anti-NiAs-type NbN was studied in DFT-PBEsol, where its formation enthalpy equals -1.23 eV atom⁻¹. When NbN (phase not stated) is measured, the formation enthalpy is -59 kcal/mol (298 K).
Mg3Sn2PbS3Se3 (space group Cm) was studied in DFT (r2SCAN) (remark: doubtful: it includes the strain energy of another functional's geometry), where its formation enthalpy equals -0.97 eV atom⁻¹.
CuSn4 (space group Ccce) was studied in BLYP, where its formation enthalpy equals 0.21 eV atom⁻¹.
Within rVV10, W2Mo3S3Se7 (space group Cm) is found to have a formation enthalpy of -0.66 eV atom⁻¹.
Within r²SCAN+D3(BJ), InGa3Al2As6 (space group Pm) (remark: doubtful: it includes the strain energy of another functional's geometry) is found to have a formation enthalpy of -0.47 eV atom⁻¹.
GeSi2 (space group C2/m) was studied in DFT-PBE, where its formation enthalpy equals 0.04 eV atom⁻¹.
Within DFT (LDA), Mg2Zn (space group C2/c) (remark: doubtful: it includes the strain energy of another functional's geometry) is found to have a formation enthalpy of 0.02 eV atom⁻¹.
Within TPSS, Hf6SnSiO16 (space group C2/m) (remark: doubtful: it includes the strain energy of another functional's geometry) is found to have a formation enthalpy of -3.17 eV atom⁻¹.
Within PBE+D3(BJ), InN (remark: doubtful: it includes the strain energy of another functional's geometry) is found to have a formation enthalpy of 0.01 eV atom⁻¹. Experimentally, it has a formation enthalpy of -4.6 kcal/mol (wurtzite, 298 K).
B20 RhSn was studied in DFT (LDA), where its formation enthalpy equals -0.49 eV atom⁻¹.
ferroelectric LiNbO3 was studied in SevenNet-0+D3(BJ) (machine-learned potential), where its formation enthalpy equals -2.55 eV atom⁻¹. In the lab, it shows a formation enthalpy of -1338 kJ/mol.
Within DFT-PBEsol, a 2D form of Ga2TeSe is found to have a formation enthalpy of -0.41 eV atom⁻¹.
Within DFT-PBE, monoclinic BaBiO3 (space group C2/m) is found to have a formation enthalpy of -1.81 eV atom⁻¹.
Within DFT (r2SCAN), HfZrN2 (space group C2/m) is found to have a formation enthalpy of -1.88 eV atom⁻¹.
Ga4Al3InO12 (space group R3) was studied in DFT (LDA) (remark: doubtful: it includes the strain energy of another functional's geometry), where its formation enthalpy equals -2.62 eV atom⁻¹.
Within DFT-PBE, Ga2AlAsNP (space group C2221) is found to have a formation enthalpy of -0.43 eV atom⁻¹.
SnSi2 (space group I41/amd) was studied in DFT (r2SCAN), where its formation enthalpy equals 0.15 eV atom⁻¹.
Pd5PtGe3 (space group Amm2) was studied in DFT (LDA), where its formation enthalpy equals -0.54 eV atom⁻¹.
Within DFT (LDA), a 2D form of 1T-TiSe2 (1L nanosheet) (remark: doubtful: it includes the strain energy of another functional's geometry) is found to have a formation enthalpy of -1.07 eV atom⁻¹.
Within PBE+D3(BJ), CdSnTe3 (space group R3m) (remark: doubtful: it includes the strain energy of another functional's geometry) is found to have a formation enthalpy of -0.18 eV atom⁻¹.
orthorhombic LiInSe2 was studied in r²SCAN+rVV10, where its formation enthalpy equals -1.03 eV atom⁻¹.
Within SevenNet-0 (machine-learned potential), Y2GeMoS8 (space group I-4m2) is found to have a formation enthalpy of -0.95 eV atom⁻¹.
Within DFT-PBEsol, Mo6IrCu (space group P4/mmm) (remark: doubtful: it includes the strain energy of another functional's geometry) is found to have a formation enthalpy of 0.11 eV atom⁻¹.
As2S3 (space group P21/c) was studied in SevenNet-0+D3(BJ) (machine-learned potential), where its formation enthalpy equals -0.22 eV atom⁻¹. Experimentally, As2S3 (P21/c) has a formation enthalpy of -91.61 kJ/mol (298 K, fluorine bomb calorimetry).